DFT results

DFT-r2SCAN gives TiAuAl in P6₃/mmc (biaxial ε∥ = +1.5%, (10-10) plane) a volume per atom of 16.5 A^3/atom.
SevenNet-0 (machine-learned potential) predicts that Ir₃Ni₂GeSi₄ in Amm2 has a volume per atom of 14.1 A^3/atom.
DFT (LDA) predicts that Bi₅SeS₄ in Immm has a volume per atom of 24.8 A^3/atom.
PBEsol+SOC predicts that ReO₃ in P6/mmm has a volume per atom of 10.4 A^3/atom. Measurements on ReO3 (Pm-3m) find a volume of 13.02 Å³/atom (diffraction).
MEAM (force field) predicts that VCo3 in P63/mmc (-1.5% biaxial strain in the (0001) plane) has a volume per atom of 11.0 A^3/atom. Experiment gives unstrained VCo3 (P6/mmm) a volume of 11.21 Å³/atom (diffraction).
DFT-PBEsol gives TlNiScF₆ in P312 a volume per atom of 16.6 A^3/atom.
DFT-HSE06 gives Si in Ia-3 (+1.5% [110] uniaxial strain) a volume per atom of 18.3 A^3/atom. In the lab, unstrained Si (Ia-3) shows a volume of 18.26 Å³/atom (diffraction).
DFT-PBEsol predicts that SrCu₂Se₄ in I4₁/a (biaxial ε∥ = +2.4%, (001) plane) has a volume per atom of 24.4 A^3/atom.